Relaxed structures from a DFT study of Na on Ga's site in GaAs (F-43m)

They can include metastable forms and reference structures, such as a clean host or a free molecule. Learned potentials proposed many of the starting structures, and made any amorphous part.

A periodic cell (As27Ga26Na, charge -2), relaxed in r2SCAN with forces of up to 0.15 eV/Å left:
54
Lattice="-8.502 0 8.502 0 8.502 8.502 -8.502 8.502 0" pbc="T T T"
Ga -5.672 2.856 2.825
Ga -2.86 0.078 2.853
Ga -8.444 5.63 2.866
As -4.237 4.291 4.224
As -7.056 7.125 4.22
As -9.891 9.985 4.224
Ga -8.497 8.529 5.634
Ga -2.838 2.857 5.657
Ga -5.673 5.691 5.659
As -4.233 7.121 7.046
As -9.882 12.789 7.025
As -7.078 4.245 7.071
As -9.909 7.107 7.059
As -12.781 9.937 7.069
As -7.061 9.95 7.054
Ga -2.877 5.628 8.433
Ga -8.489 5.681 8.481
Ga -11.34 8.532 8.475
Ga -5.644 8.527 8.489
Ga -14.252 11.266 8.541
Ga -8.489 11.373 8.479
Na -8.925 16.465 8.913
As -15.702 9.856 9.834
As -12.802 12.692 9.838
As -9.914 4.274 9.906
As -12.771 7.123 9.889
As -7.064 7.104 9.905
As -9.903 9.943 9.897
As -4.233 9.982 9.886
As -7.038 12.791 9.873
As -10.486 15.022 10.477
Ga -11.316 5.735 11.303
Ga -8.482 8.531 11.332
Ga -14.197 8.622 11.269
Ga -16.921 11.351 11.271
Ga -11.327 11.38 11.322
Ga -14.11 14.185 11.309
As -12.731 9.934 12.726
As -15.56 12.779 12.701
As -9.9 7.121 12.76
As -7.076 9.938 12.775
As -9.846 12.696 12.796
As -12.783 15.667 12.781
Ga -14.134 11.377 14.125
Ga -16.903 14.219 14.142
Ga -11.316 14.184 14.108
Ga -11.281 8.618 14.188
Ga -8.552 11.267 14.244
Ga -14.224 16.966 14.216
As -12.71 12.776 15.555
As -15.628 15.627 15.615
As -9.844 9.854 15.69
Ga -11.281 11.346 16.911
Ga -14.155 14.221 16.891
